Calculated properties

Compound & Space group & System & Functional & Remark & Result & observed \\
\hline
SrMgZnGa2 & I-4m2 & - & vdW-DF3-opt1 & - & atomic volume 21.3 Å³ per atom & - \\
Sn5Si2C & P3m1 & at 8 GPa & TM & - & atomic volume 22.9 Å³ per atom & - \\
Ca2MgPd2 & Immm & +2.4% biaxial strain in the (001) plane & HSE06 hybrid DFT & without LO-TO splitting & maximum zone-center phonon frequency (no LO-TO splitting) 244 cm-1 & - \\
La2Fe2Al2C & C2/m & -0.8% biaxial strain in the (001) plane & r2SCAN meta-GGA & - & lattice constant a 11.24 Å; lattice constant b 4.139 Å; cell parameter along the c axis 7.472 Å; mass density 5.734 g/cm³; average nearest-neighbor distance 2.222 Å; d_min(Al–first shell) 2.387 Å & - \\
MgCu₂Zn₃ & P6/mmm & - & HSE06 hybrid DFT & - & bulk modulus B0 82 GPa & - \\
CrB-type scandium monosilicide & - & at 2.5 GPa & r2SCAN meta-GGA & - & lattice constant a 3.962 Å; lattice constant b 9.823 Å; cell parameter along the c axis 3.635 Å; mass density 3.430 g/cm³; average nearest-neighbor distance 2.581 Å; d_min(Sc–first shell) 2.749 Å & ScSi (Cmcm): a = 3.988, b = 9.882, c = 3.659 Å (powder, experimental cell quoted from ICSD 42946, on the paper's own axes); ScSi (Cmcm) at ambient pressure: density = 3.363 g/cm³ (X-ray) \\
RbLiSnCl₆ & P312 & at 4 GPa & GGA-PBEsol & - & atomic volume 24.5 Å³ per atom & - \\
Mg₂BN₂Br & C2/c & at 8 GPa & B3LYP & - & calculated electronic band gap 5.38 eV & - \\
Y2SbTe & R-3m & - & r2SCAN meta-GGA & - & atomic volume 29.7 Å³ per atom & - \\
Sr2Fe2OS2F2 & I4/mmm & - & TM & - & density of states N(E) averaged over approximately EF ± 0.2 eV 0.390 states/eV per atom; spin polarization near the Fermi level -16.99 %; largest single-site spin moment (m_max) 3.331 μB & ordered moment = 3.3 μB (for Fe, 12 K, neutron powder diffraction) \\
TiSn₂S₃Se₃ & P3m1 & - & r²SCAN+D3(BJ) & - & lattice constant a 3.663 Å; cell parameter along the c axis 18.07 Å; mass density 4.889 g/cm³; average nearest-neighbor distance 2.571 Å & - \\
Ta2WVC4 & Amm2 & - & BEEF-vdW & - & atomic volume 10.8 Å³ per atom & - \\
Cr3Si-type Nb₃Pt & - & - & MS1 & - & density of states N(E) averaged over approximately EF ± 0.4 eV 1.055 states/eV per atom & - \\
Ge₃Si & C2/m & - & PET-OMAD-S (machine-learned potential) & - & formation energy from the elements 0.01 eV per atom & - \\
Au₂TiAl & Fm-3m & - & PET-OMat-S (machine-learned potential) & - & formation energy from the elements -0.46 eV per atom & - \\
La₂PtSi₃ & Imm2 & - & HSE06 hybrid DFT & - & calculated electronic band gap 0.00 eV & - \\